DFT results

Calculations on a (110) film of FeCo5Al4 (about 8 Å thick, with Sn for the outermost Al) with DFT-r2SCAN yield a work function Φ of 4.4 eV.
Calculations on a neutral Sr interstitial in SrCu in Pnma (32-atom cell, Sr-rich) with DFT-HSE06 (remark: doubtful: it includes the strain energy of another functional's geometry) yield an E_f of 2.4 eV.
Calculations on the Ge_Si⁰ defect (site 2 of 5) in GeSi₁₁ in P31m (supercell of 36 atoms) with DFT-PBEsol yield a computed largest gap near EF of 0.283 eV and a computed energy of the lowest unoccupied state relative to the highest occupied state of 0.283 eV.
Calculations on Ge substituting for As (site 2 of 2) in Nb4AsP3 in Cm (1 in 4) with HISS yield a density of states within about 0.4 eV of the Fermi energy of 0.174 states/eV per atom.
With optB88-vdW, we obtain for the Ru_V defect in shcherbinaite (V₂O₅) (1-in-8 replacement) a computed largest gap near EF of 0.780 eV and a computed energy of the lowest unoccupied state relative to the highest occupied state of 0.288 eV. As measured, undoped V2O5 (Pmmn) has an optical gap of 2.31 eV (powder, diffuse reflectance).
Calculations on a (11-20) slab of ZnAgMgSr in R3m (slab thickness = 4.7 Å) with DFT-r2SCAN yield a work function Φ of 3.1 eV.
Calculations on a (100) slab of CoNa₃O₂ in P4₂/mnm (slab thickness = 13.9 Å) with DFT-r2SCAN yield a magnetic moment per atom of 0.3 μB/atom.
Calculations on a neutral Ba vacancy in BaTiV2O8 in C2/m (48-atom cell) with BEEF-vdW yield a M_tot per cell of 1.999 μ_B and a highest spin magnetic moment among all atomic sites of 0.131 μ_B.
With DFT-r2SCAN, we obtain for In₃NiPt₂La₃ in P-62m a density of states within about 0.2 eV of the Fermi energy of 0.773 states/eV per atom.
With DFT-r2SCAN, we obtain for AuCoSr₂N in P4/mmm an a-axis lattice constant of 5.397 Å and a c lattice constant of 3.526 Å.
With DFT-HSE06, we obtain for an ultrathin sheet of MoTiSeTe₃ in C2/m (number of layers: 2) a density of states within about 0.2 eV of the Fermi energy of 0.343 states/eV per atom.
With PET-OMat-S+D3(BJ) (machine-learned potential), we obtain for a (100) slab of AlCsH₂ in Cmcm (slab thickness = 11.9 Å) a surface formation energy of 0.4 J/m^2.
Calculations on a (110) slab of AuMgBa₂ (thickness t ≈ 8 Å (ordered-cell indices)) with rev-vdW-DF2 yield a density of states within about 0.2 eV of the Fermi energy of 1.132 states/eV per atom.
Calculations on Pb₂SrTe₃ in Immm with DFT-PBEsol yield an average ε∞ of 15.97 and a long-wavelength index of refraction (isotropic average) of 3.996.
Calculations on Mo2C in Pbcn with AM05 yield a density of states within about 0.4 eV of the Fermi energy of 0.575 states/eV per atom.
Calculations on FeZn2Al4Ga2 in Amm2 with DFT-r2SCAN yield a density of states within about 0.4 eV of the Fermi energy of 0.395 states/eV per atom.
Calculations on a (110) slab of GaCuPdHf in F-43m (slab thickness = 6.6 Å) with DFT-PBEsol yield a work function Φ of 4.3 eV.
Calculations on a (010) slab of ZnCo₂Hf₂ (thickness: approx. 10 Å, indexing: ordered cell, substitution: Ni for outermost Co) with DFT-PBEsol yield a work function Φ of 4.2 eV.
With BLYP, we obtain for a (001) slab of IrAsTe in P2₁3 (slab thickness = 12.3 Å) (remark: doubtful: it includes the strain energy of another functional's geometry) a surface formation energy of 0.8 J/m^2.
With DFT-HSE06, we obtain for a (100) slab of Pd₇YSi₂ in I4/mmm (slab thickness = 4.0 Å) (remark: doubtful: it includes the strain energy of another functional's geometry) a surface formation energy of 1.5 J/m^2.
With HSE06+D3(BJ), we obtain for Se substituting for S (site 3 of 5) in Sn4PtS10 in P-3m1 (1 in 30) (remark: doubtful: it includes the strain energy of another functional's geometry) a substitution energy E_sub of 0.3 eV.
Calculations on the V_As⁰ defect (site 3 of 6) in GaIn₆NAs₆ in Cm (42-atom cell, μi = μi(pure element)) with DFT-r2SCAN (remark: doubtful) yield an E_f of 2.5 eV.
Calculations on a (10-10) slab of Pd₆Sb₂P in P-62m (slab thickness = 6.0 Å) with HSEsol (remark: doubtful: the k-mesh, or the interpolation on it, may be too coarse) yield a work function Φ of 4.7 eV.
Calculations on the Li_Cd defect (site 2 of 3) in Cd₃PCl₃ in Pm (1-in-12 replacement) with DFT-HSE06 (remark: doubtful: it includes the strain energy of another functional's geometry) yield a substitution energy E_sub of -0.2 eV.